{"formula": "B2 TiFe", "experiment": "volume 13.18 Å³/atom (diffraction)", "xc": "PET-OMat (a learned potential that was trained on PBE), at its own relaxed structure and not DFT's", "volume per atom [Å³/atom]": 12.9}
{"formula": "sapphire (Al2O3)", "experiment": "static permittivity 10 (α, ceramic)", "xc": "r²SCANh", "static dielectric constant": 9.8}
{"formula": "tetragonal AgGaS2", "experiment": "shear modulus 19 GPa, Young's modulus 52 GPa, Poisson's ratio 0.37, C11 87.9 GPa (tetragonal, single crystal, 298 K), C12 58.4 GPa (chalcopyrite, Brillouin scattering), C13 59.2 GPa (tetragonal, single crystal, 298 K)", "xc": "r2SCAN", "G_iso [GPa]": 19.9, "polycrystalline Young's modulus E [GPa]": 54.3, "aggregate Poisson's ratio": 0.367, "single-crystal elastic constant C11 [GPa]": 88.9, "single-crystal elastic constant C12 [GPa]": 60.3, "single-crystal elastic constant C13 [GPa]": 59.1}
{"formula": "triclinic CuWO4", "xc": "r²SCANh", "remark": "in its own antiferromagnetic order", "magnetic moment [μB/atom]": 0.00}
{"formula": "cubic BaZrO3", "sg": "No. 221", "experiment": "smallest direct gap 5.3 eV (cubic perovskite, Gamma-Gamma)", "xc": "r²SCANh", "calculated smallest valence-to-conduction band separation at the same k-point [eV]": 4.82}
{"formula": "NaBa2Cu3S5", "sg": "No. 12", "case": "single point on the r2SCAN geometry", "xc": "r²SCANh", "calculated smallest valence-to-conduction band separation at the same k-point [eV]": 1.77}
{"formula": "Ca4GdO(BO3)3", "sg": "No. 8", "xc": "B3LYP", "ε_∞": 2.89}
{"formula": "fcc Ca", "sg": "No. 225", "experiment": "bulk modulus 17.5 GPa (298 K)", "xc": "r²SCAN0", "bulk modulus B_0 [GPa]": 17}